Simulation summary

Crystal; Space group; Case; Method; Remark; Result; measured
CO2; P6222; -; GGA-PBEsol; -; mean atomic volume 8.1 A^3/atom; CO2 (Pa-3): volume 14.82 Å³/atom (150 K, diffraction)
ZrTe2; -; isolated sheet, strained +6% along both in-plane axes; PET-OMAD-S (machine-learned potential); -; "elastic strain energy 40.01 meV/atom; average in-plane stress σ2D (+ tensile, − compressive) 2.227 N/m"; -
LaYSc2O6; P-3m1; -; MS2; doubtful: it includes the strain energy of another functional's geometry; formation energy from the elements -3.57 eV atom⁻¹; -
Al3BSb4; P-43m, no. 215; uniaxial [001] strain of -3%, laterally clamped; SevenNet-0 (machine-learned potential); -; "elastic strain energy 4.931 meV/atom; uniaxial stress σ (positive in tension) -2.043 GPa"; -
CdZn6Se3Te4; R3m; +3% biaxial strain in the (0001) plane, other dimensions held; Stillinger-Weber (force field); -; "elastic strain energy 20.39 meV/atom; average in-plane stress (σxx + σyy)/2 (tensile > 0) 3.802 GPa"; -
In4BrSe2S; Cm; -; GGA-PBE; -; DOS within ~0.2 eV of EF 0.503 states/eV per atom; -
RuRh; P3m1; -; GGA-PBE; -; calculated bandgap 0.00 eV; -
Hf2Cd; I4/mmm, no. 139; lattice parameters set to Ti2Cd values; GGA-PBE; -; "mean nearest-neighbour distance 2.865 Å; mean bond length between the Hf site and its 12 nearest neighbours 2.964 Å"; -
Pt3Ni4; C2/m; no spin; GGA-PBE; -; "lattice constant a 11.36 Å; lattice constant b 2.694 Å; lattice constant c 6.387 Å; theoretical density 14.87 g/cm³; mean nearest-neighbour distance 2.530 Å"; -
GeTiO3; P4mm, no. 99; -; GW (G0W0 from LDA); -; calculated lowest direct band-gap energy E_dir 4.374 eV; -
Nb2O5; Pmmn, no. 59; -; r²SCAN; -; directionally averaged hole effective mass (harmonic mean) 2.138 m0; -
InGa3N2As2; Pm, no. 6; uniaxial strain ∥ [010]: +0.5%; GGA-PBE; -; "DOS within ~0.2 eV of EF 0.127 states/eV per atom; elastic strain energy 0.144 meV/atom; uniaxial stress σ (positive in tension) 0.487 GPa"; -
Mo9PtNiCu; P4mm, no. 99; -; GGA-PBEsol; -; formation energy from the elements 0.06 eV atom⁻¹; -
SrSnO3; P3m1; -; GGA-PBE; -; "theoretical density 5.930 g/cm³; mean nearest-neighbour distance 2.214 Å; lattice constant a 3.668 Å; lattice constant c 6.111 Å; mean bond length between the Sn site and its 7 nearest neighbours 2.276 Å"; SrSnO3 (perovskite, Pnma): density 6.434 g/cm³ (from unit-cell volume)
ZnGa2O4 spinel; -; uniaxial strain ∥ [111]: +1%; MACE-MPA-0 (machine-learned potential); -; "elastic strain energy 0.845 meV/atom; uniaxial stress σ (positive in tension) 2.502 GPa"; -
Sr2TiPbO6; Fm-3m, no. 225; -; MACE-MPA-0 (machine-learned potential); -; "Hill-averaged shear modulus GH 68.91 GPa; VRH-averaged elastic modulus E 177.4 GPa; elastic stiffness constant C11 253.3 GPa; elastic stiffness constant C12 81.73 GPa; elastic stiffness constant C44 59.51 GPa"; -
Cs2HgF4; I4/mmm, no. 139; -; GGA-PBEsol; -; "theoretical density 5.819 g/cm³; mean nearest-neighbour distance 2.450 Å; lattice constant a 4.647 Å; lattice constant c 14.34 Å; mean bond length between the Hg site and its 6 nearest neighbours 2.296 Å"; a = 4.625 Å (single crystal, single-crystal diffraction)
YIn2GaP4; Pmm2, no. 25; -; GGA-PBE; -; "theoretical density 5.067 g/cm³; mean nearest-neighbour distance 2.689 Å; lattice constant a 3.893 Å; lattice constant b 5.602 Å; lattice constant c 7.696 Å; mean bond length between the P site and its 6 nearest neighbours 2.760 Å"; -
Ba2SbI; P4/mmm, no. 123; (001) in-plane biaxial strain of +2.4%; revPBE+D3(BJ); -; mean atomic volume 45.7 A^3/atom; -
K2CuGaCl6; Fm-3m; at 3 GPa; PET-OMat-S (machine-learned potential); -; mean atomic volume 22.5 A^3/atom; -
AgTaW2; Cmm2, no. 35; -; GGA-PBEsol; -; calculated bandgap 0.00 eV; -
ScCuSi; P-62m, no. 189; -; GGA-PBEsol; -; DOS within ~0.2 eV of EF 0.199 states/eV per atom; -
Ge3Si7; R3m, no. 160; (010) in-plane biaxial strain of -0.8%; PET-OMAD-S (machine-learned potential); -; mean atomic volume 20.5 A^3/atom; -
alpha-MoB2; P6/mmm; -; GGA-PBEsol; "doubtful: differences from other cells or methods may come from unequal k-meshes, smearings or other settings; without LO-TO splitting"; highest-frequency Γ mode without LO–TO splitting 847 1/cm; -
Fe3Se4; C2/m; spins alternating (010) planes; GGA-PBEsol; -; "theoretical density 7.663 g/cm³; mean nearest-neighbour distance 2.346 Å"; Fe3Se4 (monoclinic, pseudo NiAs type, C2/m): density 6.52 g/cm³ (powder, 293 K, X-ray density from cell, neutron diffraction)
WSn3O8; Pmmm, no. 47; (100) in-plane biaxial strain of -0.5%; GGA-PBEsol; -; "elastic strain energy 0.579 meV/atom; average in-plane stress (σxx + σyy)/2 (tensile > 0) -1.188 GPa"; -
MgCd5S3Se3; P3m1, no. 156; -; SevenNet-0 (machine-learned potential); without LO-TO splitting; highest-frequency Γ mode without LO–TO splitting 318 1/cm; -
SnSiGe2; R3m, no. 160; (0001) in-plane biaxial strain of +2%; GFN1-xTB (tight binding); -; mean atomic volume 26.0 A^3/atom; -
Eu2CdAs2; Cmc21, no. 36; -; PBE+U; -; largest atomic spin magnetic moment 6.740 μB; ordered moment 7 μB (single crystal, for Eu, 1.8 K, magnetization saturated at about 3 T)
AlScO3; Pm-3m; -; revPBE; -; incompressibility 191 GPa; AlScO3 (Pnma): bulk modulus 218 GPa (isothermal equation of state from diffraction to 5.2 GPa)
In2AlPSb2; P3m1; -; GGA-PBE; -; incompressibility 46 GPa; -
La3Ge2N3O4; I-4m2, no. 119; -; SevenNet-0 (machine-learned potential); -; formation energy from the elements -1.84 eV atom⁻¹; -